Q: What does r2SCAN+SOC give for zinc-site aluminum in Mg₃Zn₂ (C2/m, No. 12) (1-in-12 replacement)?
A: The density of electronic states g(E) within roughly 0.4 eV on either side of the Fermi level is 0.289 states/eV per atom.

As measured, undoped GeS2 (phase not stated) has a band gap of 3.4 eV.
Q: What does PBEsol+D3(BJ) give for germanium-site silicon in GeS₂ (germanium disulphide) (I-42d, No. 122) (1-in-16 replacement)?
A: The calculated maximum bandgap in the neighbourhood of the Fermi energy is 2.537 eV and the calculated electronic gap between occupied and empty levels is 2.537 eV.

Q: What does vdW-DF-C09 give for a two-dimensional structure of MgPb₂I₆ (C2/m, No. 12) (3-layer stack)?
A: The ionization potential is 6.2 eV.

Q: What does PBEsol give for Ti₅Ru₇ (P-3m1, No. 164)?
A: The density of electronic states g(E) within roughly 0.4 eV on either side of the Fermi level is 1.110 states/eV per atom.

Q: What does r2SCAN+SOC give for the (100) facet of BaRu₂Ge₂ (Fddd, No. 70) (6.3-Å-thick slab)?
A: The work function φ is 3.7 eV.

Task: estimate the optB86b-vdW result for a thin (110)-oriented layer of TiRu₂Ge (thickness ≈ 8 Å, Pb substituted for the outermost Ge).
Answer: work function φ 4.3 eV

Q: What does r2SCAN give for the (11-20) facet of CsCO₃ (R-3c, No. 167) (11.9-Å-thick slab)?
A: The work function φ is 6.1 eV.

Q: What does r2SCAN+D3(BJ) give for a neutral titanium vacancy in TiAl₂Cl₈ (C2/c, No. 15) (44-atom supercell, referenced to the pure elements)?
A: The E_form is 2.2 eV.

Task: estimate the CAM-B3LYP result for Cd2Mg3ZnO6 (Cm) (remark: doubtful: it includes the strain energy of another functional's geometry).
Answer: ΔE_mix vs. P21 CdZn₂O₃ and P21 CdMg₂O₃ -3.954 meV per atom

Measurements on WAlO4 (C2/m) find a volume of 9.78 Å³/atom (diffraction).
Q: What does r2SCAN give for WAlO4 (Cmmm)?
A: The cell volume per atom is 10 A^3/atom.

Q: What does TASK give for the (001) facet of MoInO₄ (P2₁/c, No. 14) (3.6-Å-thick slab)?
A: The conduction band minimum below the vacuum level is 4.1 eV.

Task: estimate the PBEsol result for the (11-20) facet of UPt₂Sn (P6₃/mmc, No. 194) (4.1-Å-thick slab).
Answer: γ_surf 1.4 J m⁻²

Q: What does r2SCAN give for neutral oxygen at an interstitial site in RbAgSiF₆ (P312, No. 149) (27-atom supercell, referenced to the pure elements)?
A: The E_form is 1.5 eV.

Task: estimate the vdW-DF3-opt2 result for Hf₄NiSn (P4/mcc, No. 124).
Answer: density of electronic states g(E) within roughly 0.4 eV on either side of the Fermi level 1.106 states/eV per atom

Q: What does r2SCAN give for AgFeO₂ (silver iron oxide) (C2/c, No. 15)?
A: The density of electronic states g(E) within roughly 0.2 eV on either side of the Fermi level is 0.219 states/eV per atom, the spin polarization near the Fermi level is 41.81 % and the largest local spin magnetic moment μ_spin is 4.058 Bohr magnetons.

Task: estimate the r2SCAN result for selenium-site chlorine (site 2 of 8) in Pt₅Se₈Te₂ (P3m1, No. 156) (1-in-32 replacement).
Answer: density of electronic states g(E) within roughly 0.4 eV on either side of the Fermi level 0.313 states/eV per atom

Q: What does LDA give for the (11-20) facet of NaLiCuF₆ (P312, No. 149) (5.0-Å-thick slab) (remark: doubtful)?
A: The work function φ is 8.5 eV.

Task: estimate the r2SCAN result for mercury-site silver in EuHgSnS₄ (Ama2, No. 40) (1-in-4 replacement).
Answer: density of electronic states g(E) within roughly 0.4 eV on either side of the Fermi level 0.713 states/eV per atom, spin polarization near the Fermi level 99.86 %, net spin magnetisation per cell 27 Bohr magnetons and largest local spin magnetic moment μ_spin 6.733 Bohr magnetons

Q: What does r2SCAN give for tantalum-site scandium in TaFeAs (Pnma, No. 62) (1-in-8 replacement)?
A: The density of electronic states g(E) within roughly 0.4 eV on either side of the Fermi level is 0.536 states/eV per atom.

Task: estimate the BLYP result for tantalum-site zirconium (site 2 of 2) in Ta₄VMoC₄ (P-1, No. 2) (1-in-12 replacement).
Answer: density of electronic states g(E) within roughly 0.4 eV on either side of the Fermi level 0.559 states/eV per atom

Q: What does HISS give for the (101) facet of Fe₃Pt₂Ni (P4/mmm, No. 123) (10.3-Å-thick slab)?
A: The work function φ is 4.3 eV.

Task: estimate the LDA result for Zn substituting for Al (site 2 of 2) in InAlO3 (R3) (1 in 8).
Answer: net spin magnetisation per cell 1 Bohr magnetons and largest local spin magnetic moment μ_spin 0.139 Bohr magnetons

Q: What does r2SCAN+rVV10 give for a neutral Ge vacancy (site 2 of 6) in Sn2Si5CGe6 (P1) (28-atom cell, from the pure elements) (remark: doubtful: it includes the strain energy of another functional's geometry)?
A: The E_form is 1.6 eV.

Q: What does HSE06+D3(BJ) give for a two-dimensional structure of RhNi₃Se₈ (P-3m1, No. 164) (2-layer stack)?
A: The work function φ is 5.5 eV.